Calculated properties

GeSb2Te4 (space group R-3m) was studied in PBE (remark: doubtful), where its N(E) within ~0.2 eV of EF equals 0.323 states/eV per atom.

Within RPBE, Sc5AlN6 (space group P2/m) is found to have an E_form of -1.56 eV per atom.

K2AuYCl6 (space group No. 225) was studied in PBE, where its calculated band gap equals 2.34 eV.

K4SbNbO6 (space group P3) was studied in MACE-MPA-0 (machine-learned potential) (remark: without LO-TO splitting), where its top zone-centre optical mode equals 753 cm^-1.

Within GFN1-xTB (tight binding), GeSi5N8 (space group No. 82) (+1% biaxial strain in the (110) plane) is found to have an effective mass of electrons of 0.88 m_e.

Within PBEsol, nickel cobalt sulfide (space group No. 227) is found to have a volume of 13.9 Å³ per atom.

Within revPBE+D3(BJ), Al2SeS (space group No. 187) (+2.25% biaxial strain in the (0001) plane) is found to have a volume of 22.6 Å³ per atom.

Ag9InSnSb (space group No. 99) was studied in PBEsol (remark: doubtful: it includes the strain energy of another functional's geometry), where its E_form equals 0.00 eV per atom.

Within PBEsol, KLaCo2O6 (space group No. 123) is found to have a volume of 10.8 Å³ per atom.

Within PBE+D3(BJ), WMo2ReS8 (space group No. 156) (+1.5% shear strain between [1-100] and [11-20]) is found to have an average nearest-neighbor distance of 2.395 Å, a shortest S–neighbor distance in the first coordination shell of 2.389 Å and a distance from S to its farthest first-shell neighbor of 2.413 Å.

Within PBE, GaAl5P6 (space group No. 156) is found to have an effective mass of electrons of 0.34 m_e.

Ge2SiN4 (space group No. 74) (+5.4% shear strain between [001] and [100]) was studied in PBEsol, where its average nearest-neighbor distance equals 1.893 Å, its shortest Ge–neighbor distance in the first coordination shell equals 1.851 Å and its distance from Ge to its farthest first-shell neighbor equals 1.993 Å.

Within r²SCAN, In2GeSiO7 (space group Cm) (+3% biaxial strain in the (001) plane, other dimensions held) is found to have a strain energy per atom of 20.82 meV atom⁻¹ and an avg. in-plane stress (+ = tension) of 8.943 GPa.

Within PBEsol, GaAlO3 (space group R32) (+1.5% biaxial strain in the (0001) plane) (remark: without LO-TO splitting) is found to have a top zone-centre optical mode of 679 cm^-1.

Within PBE+U, HfCrO4 (space group P21/c) is found to have an E_form of -2.98 eV per atom.

Within PBEsol, CaNiZn (space group No. 74) (at 3 GPa) is found to have a calculated band gap of 0.00 eV.

Ni2Pt2GeSi3 (space group No. 6) was studied in PET-OMat-S (machine-learned potential), where its volume equals 14.2 Å³ per atom.

Within PBE, ScGa4AlN6 (space group No. 156) is found to have an effective mass of electrons of 0.21 m_e.

Re11MnC4 (space group Amm2) was studied in PBE, where its E_form equals 0.18 eV per atom.

GeSc4Te7 (space group No. 164) was studied in vdW-DF-cx, where its volume equals 29.1 Å³ per atom.

InGaPSb (space group Pmn21) (on the lattice of InGaAsSb) was studied in PBEsol, where its average nearest-neighbor distance equals 2.532 Å and its ⟨dNN⟩ (P site, 4-fold coordination) equals 2.513 Å.

Within PBEsol, a two-dimensional (2D) nanosheet of TaMoTe4 is found to have a calculated band gap of 0.00 eV.

Hf2Zr2TiS10 (space group No. 166) was studied in PBEsol, where its mass density equals 5.621 g/cc, its average nearest-neighbor distance equals 2.507 Å, its unit-cell edge length a equals 4.651 Å, its c equals 42.94 Å and its average distance from the S site to its first coordination shell equals 2.753 Å.

A two-dimensional (2D) nanosheet of CrCoSeTe was studied in PBE (remark: doubtful), where its E_form equals -0.22 eV per atom.

Experiment gives unstrained PbTiO3 (tetragonal perovskite, P4mm) a highest zone-centre phonon of 626.8 cm⁻¹ (ceramic, 300 K, unpolarised Raman). Within CHGNet 0.3.0 (machine-learned potential), lead titanate (space group No. 38) (on the lattice of PbZrO3) (remark: without LO-TO splitting) is found to have a top zone-centre optical mode of 604 cm^-1.

As measured, unstrained Sb2S3 (orthorhombic) has a band gap of 1.7 eV (0 K, approximate). Sb2S3 (space group C2/m) (-4.5% uniaxial strain along [100]) was studied in PBE0@PBE, where its calculated band gap equals 1.83 eV.

Within PBE, CuGaS2 (space group R3m) is found to have a N(E) within ~0.2 eV of EF of 0.147 states/eV per atom.

MgHgIn4S8 (space group No. 216) was studied in GLLB-SC, where its effective mass of electrons equals 0.13 m_e.

Mg6CdZnO8 (space group No. 10) (+1.5% biaxial strain in the (010) plane, other dimensions held) was studied in PET-MAD-S 1.6 (machine-learned potential), where its strain energy per atom equals 5.390 meV atom⁻¹ and its avg. in-plane stress (+ = tension) equals 5.585 GPa.

Within MACE-MPA-0 (machine-learned potential), Mg5S4Se (space group No. 8) is found to have a bulk modulus B0 of 54 GPa.

Within PBE+U, AgCdVO4 (space group No. 62) (-1.2% uniaxial strain along [001]) is found to have an effective mass of electrons of 0.93 m_e.

Measurements on unstrained GaN (wurtzite, P63mc) find a band gap of 3.51 eV (2 K). Within HSE06@PBE, wurtzite gallium nitride (-0.75% biaxial strain in the (0001) plane) is found to have a calculated band gap of 3.26 eV.